DFT results

| Crystal | Space group | System | Theory | Calculated minimum vertical gap between the valence and conduction bands [eV] | experimental value |
|---|---|---|---|---|---|
| lithium gallium disulfide | #33 | - | rVV10 | 2.71 | band gap 4.15 eV (orthorhombic Pna21, single crystal, optical absorption) |
| rocksalt silver monochloride | - | - | r2SCANh | 4.38 | smallest direct gap 5.15 eV (single crystal, direct transition at zone centre) |
| NaCl-type caesium fluoride | - | on the r2SCAN structure | QSGW with the vertex | 10.46 | - |
| Cu3Mg(OH)6Cl2 | #164 | - | PBE0 | 4.75 | - |
| trizinc diarsenide | #137 | - | HSEsol | 0.53 | Zn3As2 (I41/acd): band gap 1.0 eV |
| SiS2-type beryllium dichloride | - | - | r2SCAN0 | 9.32 | - |
| Li2PbGeS4 | #121 | - | r2SCAN+rVV10, corrected for spin-orbit coupling | 1.83 | - |
| tetragonal platinous sulfide | - | on the r2SCAN structure | r2SCAN with spin-orbit coupling | 0.70 | band gap 0.64 eV (thermal gap) |
| osmium tetraoxide | #15 | - | SCAN | 3.84 | - |
| Na2CdGe2S6 | #9 | on the r2SCAN structure | HSE06 with spin-orbit coupling | 3.42 | - |
| Tl2Hg3Se4 | #15 | on the r2SCAN+rVV10 structure | HSE06 with spin-orbit coupling | 1.86 | optical gap 1.57 eV (at an unstated temperature) |
| Tl2CdSnSe4 | #121 | - | BEEF-vdW | 0.93 | band gap 1.39 eV (optical) |
| B1 calcium monoselenide | - | - | HSEsol | 3.92 | smallest direct gap 4.9 eV (NaCl type, single crystal, 2 K, direct gap at X point) |
| cubic spinel zinc gallium oxide | - | - | DFT-r2SCAN | 3.42 | - |
| cubic perovskite barium metatitanate | - | - | LAK | 2.38 | band gap 3.41 eV (thermal gap from high-temperature equilibrium conductivity (above 600 C), conductivity minimum vs PO2) |
| β-cadmium diphosphide | #96 | - | HSEsol | 2.24 | band gap 2.02 eV (single crystal, 293 K) |